Computed values

With Stillinger-Weber (force field), we obtain for HgCd3S3Te in Cm, monoclinic a bulk modulus of 57 GPa.
With WC, we obtain for perovskite KMgF3 in Pm-3m a shear modulus (Hill average) of 46.01 GPa, a Young's modulus (Hill average) of 113.4 GPa, an elastic constant C11 of 134.4 GPa, an elastic constant C12 of 38.72 GPa and an elastic constant C44 of 44.82 GPa. In experiments on it, the shear modulus is 48.8 GPa, the C11 is 138.5 GPa (298 K, ultrasonic pulse superposition), the C12 is 43.6 GPa and the C44 is 50 GPa (298 K, ultrasonic pulse superposition).
With MACE-MPA-0 (machine-learned potential), we obtain for VAlB4 in Pmmm, orthorhombic (in the TaAlB4 lattice) a lowest optical phonon at the zone centre (negative if imaginary) of 109.5 cm⁻¹.
With MACE-MPA-0 (machine-learned potential), we obtain for MoIrAgCu in P3m1, trigonal a shear modulus (Hill average) of 50.76 GPa, a Young's modulus (Hill average) of 137.2 GPa, an elastic constant C11 of 258.0 GPa, an elastic constant C12 of 145.2 GPa, an elastic constant C13 of 90.55 GPa and an elastic constant C33 of 228.9 GPa.
Calculations on willemite-II Si3N4 (uniaxial strain ε = +1.5% along [111]) with PBEsol yield a lattice constant a of 6.477 Å, a density of 3.429 g/cm³, a mean distance to the nearest neighbour of 1.749 Å, a shortest distance from N to its first shell of neighbours of 1.747 Å, a longest distance from N to its first shell of neighbours of 1.759 Å and a mean transverse strain of -0.267 %. Measurements on unstrained Si3N4 (amorphous) find a density of 3.1 g/cm³ (298 K).
With HSE06@PBE, we obtain for InGaAl4N6 in P3m1 (+2.4% biaxial strain in the (11-20) plane, other dimensions held) a calculated smallest direct gap of 2.306 eV.
Calculations on TiSiO4 in F-43m, cubic with PBE yield a Poisson's ratio (Hill average) of 0.392, a longitudinal speed of sound in a polycrystal of 8.885 km/s, a transverse speed of sound in a polycrystal of 3.751 km/s and an elastic Debye temperature of 458.9 K.
Calculations on Ta3VSe10 in Pmm2, orthorhombic with PBE yield a density of 6.317 g/cm³, a mean distance to the nearest neighbour of 2.461 Å, a lattice constant a of 4.854 Å, a lattice constant b of 9.395 Å, a lattice constant c of 7.975 Å and a mean distance from the Se site to its first shell of neighbours of 2.527 Å.
Calculations on TiSiC2 in R3m (+2% uniaxial strain along [0001]) with PBE yield a volume of 12.0 Å³/atom.
Calculations on Si2CN4 in Aea2, orthorhombic (biaxially strained by +2.4% in the (001) plane) with PW91 yield an energy relative to the unstrained cell of 16.71 meV/atom and a mean in-plane stress, positive in tension of 8.395 GPa.
Calculations on Pb2ZrTiO6 in Pmm2, orthorhombic with PBEsol (remark: doubtful) yield a hole mass (harmonic mean over directions) of 0.519 m_e.
With Stillinger-Weber (force field), we obtain for a 2D sheet of WSeS (uniaxially strained by +0.75% along a shortest lattice vector) an energy relative to the unstrained cell of 0.632 meV/atom and a uniaxial stress, positive in tension of 0.907 N/m.
With PBE, we obtain for InN in P63/mmc a density of 7.956 g/cm³, a mean distance to the nearest neighbour of 2.380 Å, a lattice constant a of 3.299 Å, a lattice constant c of 5.707 Å and a shortest distance from In to another atom of 2.380 Å. As measured, InN (hexagonal, P63mc) has a density of 6.88 g/cm³ (298 K).
With SevenNet-0+D3(BJ) (machine-learned potential), we obtain for InGa3Se2S2 in P3m1, trigonal a volume of 24.4 Å³/atom.
Calculations on CdAl2SnO6 in P-6m2, hexagonal with r2SCAN yield a density of states within about 0.2 eV of the Fermi level of 0.101 states/eV per atom.
Calculations on Ag2ZnIn2S5 in P3m1 with PBE+D3(BJ) yield a density of states within about 0.4 eV of the Fermi level of 0.306 states/eV per atom.
Calculations on LaYNb2O8 in C2, monoclinic (under +3.38% shear between [001] and [010]) with HSE06@PBE yield a calculated smallest direct gap of 5.778 eV.
With PET-OMat-S (machine-learned potential), we obtain for IrCo in Pm, monoclinic a volume of 12.9 Å³/atom.
Calculations on RbO4Cl in F-43m (+2.4% biaxial strain in the (001) plane) with PBE yield a volume of 20.6 Å³/atom. In experiments on unstrained RbO4Cl (F-43m), the volume is 18.65 Å³/atom (diffraction).
Calculations on KLaSn2O6 in I-42m, tetragonal (biaxially strained by -2.25% in the (001) plane) with PBE+D3 yield a hole mass (harmonic mean over directions) of 1.434 m_e.
Calculations on W3VS4Se4 in P-6m2, hexagonal with SevenNet-0 (machine-learned potential) (remark: doubtful: it includes the strain energy of another functional's geometry) yield a formation energy of -0.71 eV/atom.
With PET-OMat-S (machine-learned potential), we obtain for InGaAlAs3 in P3m1, trigonal a bulk modulus of 57 GPa.
With PBE+D3(BJ), we obtain for KYF2I2 in R3m (remark: doubtful) an electron effective mass of 3.68 m_e.
Calculations on γ'-MoC in P6_3/mmc, hexagonal with PET-OMat-S (machine-learned potential) yield a volume of 10.4 Å³/atom.